Calculated properties

wurtzite ZnSe in P63mc, uniaxial ε_[1-100] = +3%, ε_⊥ = 0 | PBEsol | E_strain 5.180 meV per atom | σ (uniaxial, tension positive) 3.007 GPa
Ni-Cd compound NiCd in Pnma | rev-vdW-DF2 | near-Fermi-level density of states (DOS, window half-width ≈ 0.2 eV) 0.623 states/eV per atom
KNaSe in P4/nmm | B1WC | calculated VBM–CBM gap 3.03 eV
CsRbTe (cesium rubidium telluride) in F-43m | r2SCAN | lowest Γ-point phonon frequency excluding acoustic modes (imaginary reported as negative) 60.03 cm^-1
ZnTiN2 (zinc titanium nitride) in P3m1, at the lattice parameters of ZnHfN2 | r2SCAN | mean nearest-neighbor separation 2.064 angstrom | average nearest-neighbor distance at the 6-coordinate Ti site 2.178 angstrom
NbTaS3Te in P3m1 | r²SCAN+D3(BJ) | near-Fermi-level density of states (DOS, window half-width ≈ 0.2 eV) 0.901 states/eV per atom | VRH shear modulus G 23.51 GPa | VRH-averaged elastic modulus E 61.18 GPa | stiffness matrix element C11 168.7 GPa | stiffness matrix element C12 54.91 GPa | stiffness matrix element C13 10.07 GPa
BaPb3O4 (barium lead oxide) in I4mm, at the lattice parameters of SrPb3O4 | PBEsol (remark: doubtful: it relaxed to a cell whose proportions differ from the given one's by over 8%) | lowest Γ-point phonon frequency excluding acoustic modes (imaginary reported as negative) 59.82 cm^-1
MgB2SeS3 in Cm, +0.75% biaxial strain in the (100) plane | r2SCAN (remark: without LO-TO splitting) | highest-frequency Γ mode without LO–TO splitting 769 cm^-1
LiZn2GaS4 (lithium zinc gallium sulfide) in I-42m, at 15 GPa | r2SCAN | volume per atom 16.7 Å³ per atom
NiAs-type NbS in P63/mmc, +2% uniaxial strain along [1-100], other dimensions held | PBEsol | lowest Γ-point phonon frequency excluding acoustic modes (imaginary reported as negative) 146.0 cm^-1
BaAlGaB2O7 in R3, +2.4% uniaxial strain along [11-20] | PBEsol | E_strain 2.976 meV per atom | σ (uniaxial, tension positive) 2.814 GPa
MgGeS2 in R-3m | PBEsol | lowest Γ-point phonon frequency excluding acoustic modes (imaginary reported as negative) 73.19 cm^-1
CdTlGaSe2Te2 in C2 | r²SCAN50+SOC | calculated VBM–CBM gap 3.05 eV
Cs2SnCl2I2 in I4/mmm, (100) plane strained biaxially by +1.6% | HISS+SOC | calculated VBM–CBM gap 2.15 eV [observed: unstrained Cs2SnCl2I2 (I4/mmm): optical gap = 2.62 eV]
Li3BiS4 (lithium bismuth sulfide) in I-42m | WC | volume per atom 22.4 Å³ per atom
Cs4H4TeS3 in Cm, at the lattice parameters of Rb4H4TeS3 | r2SCAN (remark: without LO-TO splitting) | highest-frequency Γ mode without LO–TO splitting 4291 cm^-1
MgCu2SiS2Se2 in Fmm2 | SevenNet-0 (machine-learned potential) | bulk modulus B_0 65 GPa
Cu2NiIn in P4/mmm | MACE-MPA-0 (machine-learned potential) | bulk modulus B_0 118 GPa
Y3AlN (yttrium aluminum nitride) in Pm-3m | r2SCAN | total EPC strength λ 0.222 | mean free path of electrons at 300 K 9.155 nm
rutile-type RuO2 | rMS-RPBEl | volume per atom 10.6 Å³ per atom [observed: volume = 10.46 Å³/atom (diffraction)]
Au7Si (gold silicide) in Fm-3m | HSE06 | volume per atom 17.3 Å³ per atom
WO3 in Pbcn, at 6 GPa | M08-SO | calculated VBM–CBM gap 6.01 eV [observed: WO3 (phase not stated) at ambient pressure: band gap = 2.7 eV (indirect, approximate)]
VMoSi4C6 in P3m1 | PBEsol | volume per atom 10.9 Å³ per atom
BiSbOS2 in P4/nmm, (001) plane strained biaxially by -1.5% | LDA | volume per atom 19.7 Å³ per atom
LaYTl2Te3S in Pm | r2SCAN | a-axis lattice constant 7.726 angstrom | unit-cell edge length b 4.436 angstrom | cell parameter along the c axis 8.486 angstrom | ρ 6.255 g/cc | mean nearest-neighbor separation 3.061 angstrom | lattice angle β of the conventional cell 106.3 °
Hf-Al compound HfAl2 in Cmmm | SevenNet-l3i5 (machine-learned potential) | ΔE_f -0.44 eV atom⁻¹
Ta3Mo2Co in P4/mmm | PBEsol | near-Fermi-level density of states (DOS, window half-width ≈ 0.2 eV) 0.852 states/eV per atom | VRH shear modulus G 71.61 GPa | VRH-averaged elastic modulus E 195.5 GPa | stiffness matrix element C11 377.7 GPa | stiffness matrix element C12 196.2 GPa | stiffness matrix element C13 157.7 GPa
La-Ga-In compound La3GaIn2 in P4/mmm | HSE06 | near-Fermi-level density of states (DOS, window half-width ≈ 0.4 eV) 0.432 states/eV per atom | maximum zone-centre phonon frequency ω_max of the modelled cell 160.4 cm^-1
Pt-Pd compound Pt3Pd in I4/mmm, (001) plane strained biaxially by +1.5% | r2SCAN | out-of-plane strain ε_⊥ for the (001) orientation -2.297 %
Fe3Pb in P63/mmc | PBEsol | volume per atom 14.3 Å³ per atom
ZrSn3Se8 (zirconium tin selenide) in P2/m | HSE06+D3(BJ) (remark: doubtful) | calculated VBM–CBM gap 0.31 eV
In2S2Te in I41md | LDA | volume per atom 29.0 Å³ per atom